First-principles data

PBEsol, at 300 K with vibrations, on the crystal relaxed again in that run on NiO (Fm-3m) finished: volume = 9 Å3/atom [measured: volume = 9.08 Å³/atom (diffraction)]
r2SCAN0 run on monoclinic CuNb3O8 (copper niobium oxide) (P2_1/c) finished: unit-cell edge length a = 7.520 Å, unit-cell parameter b = 5.025 Å, lattice parameter c = 15.355 Å, lattice parameter β = 107.21 ° [measured: a = 7.536 Å (powder X-ray diffraction, on the paper's own axes)]
r2SCANh run on spinel ZnCo2O4 finished: formation energy = -1.6 eV atom⁻¹
revPBE run on hexagonal FeGe (P6/mmm) finished: volume = 15 Å3/atom [measured: FeGe (P213): volume = 12.89 Å³/atom (diffraction)]
G0W0 from r2SCAN run on monoclinic AuTeI (P2_1/c), at the r2SCAN+rVV10 geometry finished: theoretical smallest valence-to-conduction band separation at the same k-point = 1.63 eV [measured: optical gap = 0.9 eV (approximate value, spectral reflectance)]
HSEsol run on cubic NiCr2O4 (nickel chromium oxide) (Fd-3m) finished: theoretical E_gap = 3.3 eV [measured: optical gap = 1.8 eV (spinel, ceramic, 298 K, direct-transition plot, UV-Vis absorption)]
HSE06 run on hexagonal W5B21 (tungsten boride) (P6_3/m) (remark: perhaps far from converged in the k-mesh; in the model cell's axes, which needn't be the real crystal's) finished: c11 = 662 GPa, c12 = 111 GPa, c13 = 151 GPa, c33 = 581 GPa, c44 = 282 GPa, c66 = 276 GPa
r2SCAN run on cubic intermetallic HfRh3 (Pm-3m) finished: unit-cell edge length a = 3.912 Å [measured: a = 3.912 Å (experimental value quoted from earlier work)]
r2SCAN run on delta-Y2S3 (P2_1/m) finished: unit-cell edge length a = 10.201 Å, unit-cell parameter b = 4.033 Å, lattice parameter c = 17.646 Å, lattice parameter β = 98.63 °
HSEsol run on t-Na3SbS4 (remark: without LO-TO splitting) finished: maximum zone-center phonon frequency (no LO-TO splitting) = 406 1/cm
r2SCANh run on B2 TlBr finished: formation energy = -1.0 eV atom⁻¹ [measured: formation enthalpy = -172.4 kJ/mol (298 K)]
PET-OMat (a learned potential that was trained on PBE), at its own relaxed structure and not DFT's run on MoPt2-type VPt2 (Immm) finished: volume = 15 Å3/atom [measured: volume = 14.39 Å³/atom (diffraction)]
rev-vdW-DF2 run on Fe2SiO4 olivine finished: site-resolved spin magnetic moment of Fe = 3.36 μB [measured: ordered moment = 3.88 μB (fayalite, for Fe, 10 K, M1 site, canted, neutron diffraction)]
r2SCAN+rVV10 run on forsterite (Mg2SiO4) (Pnma) finished: formation energy = -3.1 eV atom⁻¹ [measured: formation enthalpy = -508.2 kcal/mol (olivine, 298 K)]
HSE06 run on Nb2SnC MAX phase finished: incompressibility = 182 GPa [measured: bulk modulus = 180 GPa (211 MAX phase, hexagonal, powder, 300 K, high-pressure synchrotron XRD in DAC)]
r2SCAN+rVV10 run on antiferroelectric KCN finished: cohesive energy per atom = 4.86 eV atom⁻¹
G0W0 from HSE06 run on monoclinic B4C (Cm), geometry optimized with r2SCAN finished: theoretical E_gap = 4.2 eV [measured: B4C (R-3m): band gap = 2.09 eV (optical measurements)]
HSE06+D3 run on NaCl (sodium chloride) finished: formation energy = -2.1 eV atom⁻¹ [measured: formation enthalpy = -411.15 kJ/mol (halite, 298 K)]
AM05 run on CsTi3Bi5 (P6/mmm) finished: magnetization M = 0.0 Bohr magnetons per atom
HSE06 run on monoclinic Na2CdSnS4 (sodium cadmium tin sulfide) (C2), at the r2SCAN+rVV10 geometry finished: theoretical smallest valence-to-conduction band separation at the same k-point = 2.97 eV
r2SCANh run on tetragonal Mn2Sb finished: formation energy = -0.2 eV atom⁻¹ [measured: formation enthalpy = -27.6 kJ/mol (powder, 298 K, high-temperature direct synthesis calorimetry)]
PBEsol run on orthorhombic CsGdCdSe3 (cesium gadolinium cadmium selenide) (Cmcm) finished: formation energy = -1.4 eV atom⁻¹
r2SCAN run on cubic Tl3TaS4 (thallium tantalum sulfide) (I-43m) finished: unit-cell edge length a = 7.746 Å [measured: a = 7.67 Å (diffraction)]
SCAN run on eulytine (Bi4Si3O12) finished: effective isotropic shear modulus μ = 57.2 GPa, isotropic Young's modulus = 134 GPa, polycrystalline Poisson's ratio ν = 0.168, c11 = 148 GPa, c12 = 26.2 GPa, c13 = 26.2 GPa